Calculated properties

With rVV10, we obtain for HgCd₅S₄Se₂ (C2, no. 5) an average electron effective mass of 0.18 m₀.

With DFT-HSE06, we obtain for InAl3AsSb3 (R3m) (remark: without LO-TO splitting) a maximum zone-center phonon frequency (no LO-TO splitting) of 339 1/cm.

With MS1, we obtain for Pb6SiO8 (F-43m) (on the lattice of Sn6SiO8) a median optical transition energy of 5.356 eV.

Calculations on PtPdTe₂O₆ (P1̄, no. 2) with rVV10 yield an average electron effective mass of 0.93 m₀.

Calculations on Al₂GaIn₅O₁₂ (P1, no. 1) with DD-r²SCANH yield a calculated minimum direct band gap of 4.782 eV.

Calculations on Y2InGaN4 (Amm2) with DFT-r2SCAN yield a V/N of 15.8 Å³ per atom.

Calculations on Ga₆As₅Sb (P3m1, no. 156) with GFN1-xTB (tight binding) yield a V/N of 24.9 Å³ per atom.

Calculations on In4Te3 (R-3m) with vdW-DF3-opt1 yield an E_form of -0.27 eV/atom. When In4Te3 (Pnnm) is measured, the formation enthalpy is -0.3487 eV/atom (powder, 298.15 K, bomb calorimetry of the reaction with Te to InTe).

Calculations on Ga₂Zr (P6/mmm, no. 191) (+4.5% [0001]/[112̄0] shear strain) with DFT-PBEsol (remark: doubtful) yield an average v_F of 4.702 10⁵ m/s.

Calculations on SnGaCu (F4̄3m, no. 216) (at the lattice parameters of NiGaSn) with DFT-HSE06 yield a calculated energy band gap of 0.00 eV.

Calculations on SnTaS₂Se₂ (C2/m, no. 12) with rVV10 yield a calculated energy band gap of 0.00 eV.

With r²SCAN+D3(BJ)-ATM, we obtain for CdBeSe₂ (Pmn2₁, no. 31) an E_form of -0.78 eV/atom.

With PET-OMat-S (machine-learned potential), we obtain for CsRb2KH4 (Cmmm) a V/N of 27.8 Å³ per atom.

Calculations on SnZrHfTe₆ (P3m1, no. 156) with optB88-vdW yield an E_form of -0.63 eV/atom.

With DFT-r2SCAN, we obtain for SnPb3STeSe2 (Pmm2) (+1% uniaxial strain along [100]) a min. optical phonon freq. at Γ (imag. as negative) of -44.79 1/cm.

With optB88-vdW, we obtain for VMoTe₄ (P6̄m2, no. 187) (-4.5% uniaxial deformation along [11̄00]) a calculated energy band gap of 0.00 eV.